Within DFT-r2SCAN, chalcopyrite AlCuTe2 is found to have a r2SCAN-calculated ε_inf of 8.58.

LuLiF4 (space group I4_1/a, tetragonal) was studied in DFT-r2SCAN, where its r2SCAN-calculated ε_inf equals 2.28.

Be3HgTe4 (space group C2, monoclinic) was studied in DFT-r2SCAN, where its r2SCAN-calculated ε_inf equals 8.05.

Within DFT-r2SCAN, AlSiPN4 (space group P2_1/m, monoclinic) is found to have a r2SCAN-calculated ε_inf of 4.03.

Within DFT-r2SCAN, RhNaS2 (space group R-3m, rhombohedral) is found to have a r2SCAN-calculated ε_inf of 9.60.

Within DFT-r2SCAN, VTl5O5 (space group P1, triclinic) is found to have a r2SCAN-calculated ε_inf of 6.61.

tetragonal scheelite VBiO4 was studied in DFT-r2SCAN, where its r2SCAN-calculated ε_inf equals 6.46.

Ga4Te3Se3 (space group P1, triclinic) was studied in DFT-r2SCAN, where its r2SCAN-calculated ε_inf equals 8.21.

Within DFT-r2SCAN, Be2ZnO3 (space group Cmc2_1, orthorhombic) is found to have a r2SCAN-calculated ε_inf of 3.36.

BeSiSe3 (space group Cc, monoclinic) was studied in DFT-r2SCAN, where its r2SCAN-calculated ε_inf equals 6.56.

Sn4O7 (space group P4_2/m, tetragonal) was studied in DFT-r2SCAN, where its r2SCAN-calculated ε_inf equals 4.98.

Within DFT-r2SCAN, Mg2SrP2 (space group P-3m1, trigonal) is found to have a r2SCAN-calculated ε_inf of 6.81.

Within DFT-r2SCAN, KVWO6 (space group Cc) is found to have a r2SCAN-calculated ε_inf of 4.59.

Within DFT-r2SCAN, NbBi3O7 (space group P-1, triclinic) is found to have a r2SCAN-calculated ε_inf of 5.97.

Within DFT-r2SCAN, Cs5TlSc2B4O12 (space group P-3m1, trigonal) is found to have a r2SCAN-calculated ε_inf of 3.57.

Mg2Si2As3P (space group C2, monoclinic) was studied in DFT-r2SCAN, where its r2SCAN-calculated ε_inf equals 8.46.

Within DFT-r2SCAN, WSrSiN4 (space group Pca2_1, orthorhombic) is found to have a r2SCAN-calculated ε_inf of 4.72.

SnPbS2 (space group Pmc2_1, orthorhombic) was studied in DFT-r2SCAN, where its r2SCAN-calculated ε_inf equals 11.91.

Ni2Y2O7 (space group Fd-3m, cubic) was studied in DFT-r2SCAN, where its r2SCAN-calculated ε_inf equals 10.90.

aragonite CaCO3 (space group Pnma, orthorhombic) was studied in DFT-r2SCAN, where its r2SCAN-calculated ε_inf equals 2.76. When CaCO3 (R-3c) is measured, the electronic permittivity is 2.63 (in the basal plane, infrared reflectance).

Within DFT-r2SCAN, ReAgO4 (space group I4_1/a, tetragonal) is found to have a r2SCAN-calculated ε_inf of 4.52.

Within DFT-r2SCAN, GaCdF5 (space group C2/c, monoclinic) is found to have a r2SCAN-calculated ε_inf of 2.25.

W3Si4O8S6 (space group P-62m, hexagonal) was studied in DFT-r2SCAN, where its r2SCAN-calculated ε_inf equals 5.71.

SnRaF6 (space group R-3, rhombohedral) was studied in DFT-r2SCAN, where its r2SCAN-calculated ε_inf equals 2.32.